- ScNbO4 [P-4m2]: WC computed Eg (direct) 2.066 eV [lab value: ScNbO4 (monoclinic wolframite-type, P2/c): band gap = 4.8 eV (powder, UV-vis diffuse reflectance)]
- CrCu4 [P-1]: DFT-PBEsol (remark: not the ground state) density 8.567 g/cm3, average nearest-neighbor distance 2.533 Å, lattice parameter a 3.634 Å, b 4.418 Å, lattice parameter c 4.429 Å, mean bond length between the Cu site and its 12 nearest neighbours 2.560 Å